{"compound": "LaAlO", "space_group": "P4/nmm", "system": "(001) biaxial strain, ε = -1%", "method": "HSE", "computed VBM–CBM gap [eV]": 0.00}
{"compound": "SnW3Se5Te3", "space_group": "P3m1", "method": "TM", "remark": "doubtful: it includes the strain energy of another functional's geometry", "formation energy per atom [eV/atom]": -0.10}
{"compound": "CuGa2PS2", "space_group": "I-4m2", "system": "+1.5% strain applied along the [001] axis", "method": "AM05", "conduction-band effective mass [mₑ]": 0.13}
{"compound": "ordered Ni3Si0.5Ge0.5", "space_group": "P4/mmm", "system": "-2% strain applied along the [100] axis", "method": "r²SCAN", "computed VBM–CBM gap [eV]": 0.00}
{"compound": "Cs2CaCd2S4", "space_group": "C2/m", "method": "Hartree-Fock+SOC", "computed VBM–CBM gap [eV]": 8.80}
{"compound": "Pd7Pb", "space_group": "Fm-3m", "method": "CHGNet 0.3.0 (machine-learned potential)", "atomic volume [Å3/atom]": 16.3}
{"compound": "Sr4MgZn3Ge4", "space_group": "C2/m", "method": "GGA-PBEsol", "density of electronic states g(E) within roughly 0.4 eV on either side of the Fermi level [states/eV per atom]": 0.240, "Hill-averaged shear modulus GH [GPa]": 35.54, "E_VRH [GPa]": 85.00, "highest Γ-point phonon frequency of the simulation cell [cm^-1]": 312.9, "energy relative to the ordered Imm2 structure [meV per atom]": -0.364, "Poisson's ratio from the Hill-averaged bulk and shear moduli": 0.196}
{"compound": "Nb6Al2C", "space_group": "I4/mmm", "method": "GGA-PBEsol", "density of electronic states g(E) within roughly 0.2 eV on either side of the Fermi level [states/eV per atom]": 0.729}
{"compound": "VNi2Si3", "space_group": "Ibam", "method": "LDA", "remark": "doubtful: it includes the strain energy of another functional's geometry", "formation energy per atom [eV/atom]": -0.33}
{"compound": "CrSnS2", "space_group": "R-3m", "system": "spins parallel", "method": "GGA-PBEsol", "total magnetic moment per atom [μB per atom]": 0.72}
{"compound": "CO2", "space_group": "Pa-3", "method": "GGA-PBEsol", "remark": "doubtful: it includes the strain energy of another functional's geometry", "formation energy per atom [eV/atom]": -1.32}
{"compound": "Rb2TaSBr5", "space_group": "I4mm", "system": "on the lattice of Cs2TaSBr5", "method": "GW (G0W0 from r²SCAN)", "computed VBM–CBM gap [eV]": 4.15}
{"compound": "purple plague (AuAl2)", "space_group": "Fm-3m", "system": "+1% strain applied along the [110] axis", "method": "TM", "atomic volume [Å3/atom]": 17.9, "experiment": "unstrained AuAl2 (Fm-3m): volume = 18.00 Å³/atom (diffraction)"}
{"compound": "K2NiCl4", "space_group": "I4/mmm", "method": "r²SCAN", "ρ_calc [g/cm³]": 2.575, "average distance from each atom to its closest neighbor [Å]": 2.614, "unit cell dimension a [Å]": 4.834, "lattice parameter c [Å]": 15.38, "average Cl-site bond length (first coordination sphere) [Å]": 2.414}
{"compound": "C26H16O2", "space_group": "P21/c", "system": "under an applied pressure of 0.5 GPa", "method": "rVV10", "conduction-band effective mass [mₑ]": 1.23}
{"compound": "Co2PdFe9", "space_group": "P4/mmm", "method": "SevenNet-0 (machine-learned potential)", "Hill-averaged shear modulus GH [GPa]": 34.45, "E_VRH [GPa]": 98.64, "elastic stiffness c11 [GPa]": 321.4, "elastic stiffness c12 [GPa]": 157.9, "elastic stiffness c13 [GPa]": 238.2, "elastic stiffness c33 [GPa]": 254.6}
{"compound": "Ga4N2PAs", "space_group": "Cm", "system": "+1.12% shear strain between [010] and [100]", "method": "r²SCAN", "density of electronic states g(E) within roughly 0.2 eV on either side of the Fermi level [states/eV per atom]": 0.088, "energy relative to the unstrained structure [meV per atom]": 0.358, "shear stress [GPa]": 0.615}
{"compound": "ordered ZnTe0.5Se0.5", "space_group": "P-4m2", "method": "r²SCAN", "atomic volume [Å3/atom]": 25.6}
{"compound": "CdSe", "space_group": "P42/mnm", "system": "ε_biax = +4.5% in the (100) plane, all other strains zero", "method": "r²SCAN", "computed VBM–CBM gap [eV]": 0.90, "experiment": "unstrained CdSe (phase not stated): band gap = 1.74 eV (direct, approximate)"}
{"compound": "Mg2TiO4", "space_group": "P-3m1", "system": "cell parameters taken from Mg2SiO4", "method": "GGA-PBEsol", "conduction-band effective mass [mₑ]": 0.79}
{"compound": "ZrSn2", "space_group": "P6422", "method": "HSE", "density of electronic states g(E) within roughly 0.2 eV on either side of the Fermi level [states/eV per atom]": 0.338}
{"compound": "ScMnC2", "space_group": "P4/nmm", "method": "HSE", "computed VBM–CBM gap [eV]": 0.00}
{"compound": "Zr3NbCN3", "space_group": "P4/mmm", "method": "HSE", "lowest optical phonon frequency at Γ (imaginary shown as negative) [cm^-1]": 184.0}
{"compound": "AgGe2Te3", "space_group": "C2/c", "system": "(010) biaxial strain, ε = -2%", "method": "r²SCAN", "d_max from Ge to its first coordination shell [Å]": 3.034, "strain along the (010) plane normal [%]": 2.034}
{"compound": "La2Te2HF", "space_group": "P-6m2", "method": "r²SCAN", "elastic stiffness c33 [GPa]": 113.9, "elastic stiffness c44 [GPa]": 45.12, "Poisson's ratio from the Hill-averaged bulk and shear moduli": 0.244, "isotropic aggregate VP [km s⁻¹]": 4.383, "transverse wave speed cT in a polycrystalline solid [km s⁻¹]": 2.550, "Debye temperature derived from elastic moduli [K]": 293.2}
{"compound": "B5AlN4P2", "space_group": "R3", "system": "(0001) biaxial strain, ε = -0.5%", "method": "LDA", "conduction-band effective mass [mₑ]": 0.75}
{"compound": "Fe5Pb", "space_group": "P-3m1", "system": "spin-paired calculation", "method": "PBEsol+SOC", "density of electronic states g(E) within roughly 0.2 eV on either side of the Fermi level [states/eV per atom]": 1.926, "total energy with respect to the ferromagnetically initialised solution [meV per Fe atom]": 339.5}
{"compound": "Nb4RhCu", "space_group": "Cmmm", "method": "r²SCAN+rVV10", "computed VBM–CBM gap [eV]": 0.00}
{"compound": "C5As4", "space_group": "R3c", "method": "r²SCAN+D4", "mh* (harmonic average over directions) [mₑ]": 1.046}
{"compound": "Hf3Zr3GeSi2", "space_group": "P-62m", "system": "(11-20) biaxial strain, ε = +0.5%", "method": "mBEEF", "remark": "doubtful", "density of electronic states g(E) within roughly 0.2 eV on either side of the Fermi level [states/eV per atom]": 0.555}
{"compound": "Cd2MgSe2Te", "space_group": "P3m1", "method": "r²SCAN", "formation energy per atom [eV/atom]": -0.86}
{"compound": "Au6Cu5", "space_group": "Immm", "method": "r²SCAN", "formation energy per atom [eV/atom]": -0.03}